Simulation summary

| crystal | space group | system | theory | result | lab value |
|---|---|---|---|---|---|
| In4AlGaAs4Sb2 | P3m1 | - | PBEsol | cell length a 4.323 Å; length of lattice vector c 21.12 Å; density 5.340 g cm⁻³; mean NN distance 2.579 Å; d_min(In–first shell) 2.634 Å; first-shell In bond distance (max.) 2.825 Å | - |
| O5Ta2 | I4/mmm | - | PBEsol | cell length a 5.251 Å; length of lattice vector c 9.587 Å; density 5.551 g cm⁻³; mean NN distance 1.909 Å; d_min(O–first shell) 1.887 Å; first-shell O bond distance (max.) 1.925 Å | O5Ta2 (phase not stated): density 8.02 g/cm³ |
| ordered Sn0.0625Ge0.1875Si0.75 | R3m | (0001) biaxial strain, ε = +1.5% | r2SCAN | cell length a 3.980 Å; length of lattice vector c 76.59 Å; density 3.193 g cm⁻³; mean NN distance 2.388 Å; d_min(Ge–first shell) 2.408 Å; first-shell Ge bond distance (max.) 2.428 Å | - |
| BaCd2S3 | Cmmm | 2 GPa | PBEsol | cell length a 5.144 Å; cell parameter along the b axis 15.01 Å; length of lattice vector c 3.982 Å; density 4.949 g cm⁻³; mean NN distance 2.608 Å | - |
| MgO4S | Cmcm | - | PBEsol | cell length a 5.172 Å; cell parameter along the b axis 7.910 Å; length of lattice vector c 6.480 Å; density 3.016 g cm⁻³; mean NN distance 1.567 Å | a = 5.175, b = 7.876, c = 6.495 Å (300 K, neutron powder diffraction, on the paper's own axes), density 2.96 g/cm³ (orthorhombic) |
| Rb3MnNiO4 | Cmcm | - | PBE+U | cell length a 6.417 Å; cell parameter along the b axis 9.769 Å; length of lattice vector c 10.91 Å | - |
| ordered Sn0.25Ge0.75Se | C2/m | (001) biaxial strain, ε = +1% | r2SCAN | cell length a 13.53 Å; cell parameter along the b axis 4.075 Å; length of lattice vector c 7.032 Å; density 5.673 g cm⁻³; mean NN distance 2.754 Å; d_min(Sn–first shell) 2.956 Å | - |
| Co2Fe4NiPt | C2/m | (001) biaxial strain, ε = +1% | PBE | cell length a 9.014 Å; cell parameter along the b axis 5.185 Å; length of lattice vector c 4.424 Å; density 10.12 g cm⁻³; mean NN distance 2.540 Å; d_min(Co–first shell) 2.545 Å | - |
| ordered Sc0.25Ga0.5Al0.25N | P-42m | (001) biaxial strain, ε = +0.5% | PBEsol | cell length a 4.602 Å; length of lattice vector c 4.487 Å; density 4.673 g cm⁻³; mean NN distance 1.944 Å; d_min(N–first shell) 1.911 Å; first-shell N bond distance (max.) 2.057 Å | - |
| MnSnSe3 | R3 | -2% uniaxial strain along [0001] | PBE | cell length a 6.802 Å; length of lattice vector c 18.34 Å; density 5.568 g cm⁻³; mean NN distance 2.586 Å; d_min(Sn–first shell) 2.792 Å; first-shell Sn bond distance (max.) 2.886 Å | - |
| AlIn2N3 | Cmc21 | - | PBEsol | cell length a 10.19 Å; cell parameter along the b axis 5.864 Å; length of lattice vector c 5.447 Å; density 6.095 g cm⁻³; mean NN distance 1.981 Å | - |
| HfN3TaTi | P-3m1 | (0001) biaxial strain, ε = -0.75% | LDA | cell length a 3.041 Å; length of lattice vector c 15.13 Å; density 12.32 g cm⁻³; mean NN distance 2.147 Å; d_min(Ta–first shell) 2.160 Å; first-shell Ta bond distance (max.) 2.177 Å | - |